* ordered TiPtGe$_{0.5}$Si$_{0.5}$ (space group P$\bar{4}$m2), V$_{Ti}^{0}$ (site 1 of 2), under -0.75% of biaxial strain in the (001) plane, 48-atom cell: r²SCAN largest local magnetic moment (spin contribution) 0.113 μB
* In3GaSe4 (space group I-42m): GGA-PBEsol enthalpy of formation -0.4 eV atom⁻¹
* W2C (space group Pbcn), neutral C interstitial, 24-atom cell: GGA-PBEsol displacement d$_{max}$ of the most displaced host atom 0.148 Å
* L12 Ag$_3$In: PW91 theoretical band gap 0.0 eV
* Sb$_2$Se$_2$Te (space group R3m), two-dimensional crystal, 2 layers: HSE (remark: doubtful) ionization potential (IP) 5.6 eV
* Cd3HgTe4 (space group P-43m): optB88-vdW volume per atom 37 A^3/atom
* 2H-MoTe2 (space group P63/mmc): rVV10 conduction-band effective mass 0.54 m_e
* yttrium scandium tantalum oxide (YScTa$_2$O$_8$) (space group P2): r²SCAN theoretical band gap 4.7 eV
* alpha-cristobalite silicon dioxide, V$_{Si}^{0}$, 24-atom cell: GGA-PBEsol mean outward displacement of first-shell atoms from the defect site -0.205 Å, displacement d$_{max}$ of the most displaced host atom 0.575 Å
* gamma-lithium metaaluminate, Al$_{i}^{0}$, 32-atom cell, from the pure elements: MACE-MPA-0 (machine-learned potential) formation energy E$_f$ 4.9 eV
* HfZr2N3 (space group P-3m1), (10-10) surface, 5.5 Å film: LDA work function Φ 4.0 eV
* GeCSi10 (space group Cm): GGA-PBE harmonic mean of the directional hole effective masses 0.239 m_e, Hill-averaged shear modulus G$_H$ 68.32 GPa, E$_{VRH}$ 165.4 GPa, max. Γ phonon freq. (computed cell) 649.6 cm-1, energy relative to the composition-weighted average of GeSi$_5$ and CSi$_5$ in their C2/m forms -5.433 meV atom⁻¹, Poisson's ratio (Hill) 0.211
* Ni-Cu compound Ni$_2$Cu$_5$ (space group C2/m): MEAM (force field) lowest zone-center optical phonon frequency (negative if imaginary) 112.6 cm-1
* Ge2Sb4SeTe7 (space group Cm): HSE06@PBE (remark: doubtful: the step to a band edge, which was taken from another method's bands, may not hold here) theoretical band gap 0.3 eV
* CdZn2In2O6 (space group R3m): GGA-PBEsol lattice parameter a 3.460 Å, c 42.95 Å
* ordered Cd$_{0.75}$Zn$_{0.25}$S (space group P1): PBE+D3(BJ) theoretical maximum gap around the Fermi energy 1.194 eV, theoretical E$_{gap}$ (HOMO-LUMO) 1.194 eV
* tolbachite (cupric chloride), two-dimensional crystal, 1 layer: SevenNet-0+D3(BJ) (machine-learned potential) cleavage energy 0.2 J/m2
* Fe6Co4NiPd (space group I4/mmm): GGA-PBE enthalpy of formation 0.0 eV atom⁻¹
* scandium gallium nitride (Sc$_2$GaN$_3$) (space group Immm), (010) surface plane, 8.9 Å film: SevenNet-0 (machine-learned potential) surface energy γ 1.0 J/m2
* Y-Ni-Rh compound YNiRh$_4$ (space group Cmmm): rSCAN volume per atom 16 A^3/atom
* WMo3 (space group C2/m): r²SCAN shortest nearest-neighbor distance 2.733 Å
* Si (elemental silicon): PET-OMAD-S (machine-learned potential) volume per atom 20 A^3/atom; vs experiment: volume = 20.02 Å³/atom (300 K, diffraction)
* ordered Mg$_{0.8}$Cd$_{0.2}$S (space group I$\bar{4}$m2): PET-OMAD-S (machine-learned potential) Hill-averaged shear modulus G$_H$ 17.16 GPa, E$_{VRH}$ 46.75 GPa, single-crystal elastic constant C11 85.22 GPa, single-crystal elastic constant C12 35.18 GPa, single-crystal elastic constant C13 50.35 GPa, single-crystal elastic constant C33 68.12 GPa
* LiAlH$_4$ (LAH) (space group P$\bar{4}$3m), (110) surface plane, 14.2 Å film: LDA E$_{vac}$ − E$_{CBM}$ 3.7 eV
* ordered PbS$_{0.5}$Se$_{0.5}$ (space group P3m1), (11$\bar{2}$0) surface plane, 8.4 Å film: optB88-vdW (remark: doubtful: it includes the strain energy of another functional's geometry) surface energy γ 0.5 J/m2
* In6Te3Se2S (space group P3m1): r2SCAN+D3(BJ) enthalpy of formation -0.5 eV atom⁻¹
* InB2AlP4 (space group Amm2): GGA-PBEsol bulk modulus 108 GPa
* WSTe (space group P$\bar{6}$m2): r²SCAN theoretical E$_{gap}$ (HOMO-LUMO) 0.052 eV
* ferroelectric LN, (11$\bar{2}$0) surface plane, 7.6 Å film: LDA ionization potential (IP) 7.4 eV
* indium niobium vanadium oxide (In$_2$NbVO$_6$) (space group R$\bar{3}$): LDA magnetization M 0.1 μ_B/atom
* FeCo2Ni3Pd2 (space group Pm): MACE-MPA-0 (machine-learned potential) volume per atom 12 A^3/atom
* MnFeNi (space group Pmmm), (110) surface, 8.0 Å film: GGA-PBEsol (remark: doubtful) surface energy γ 2.6 J/m2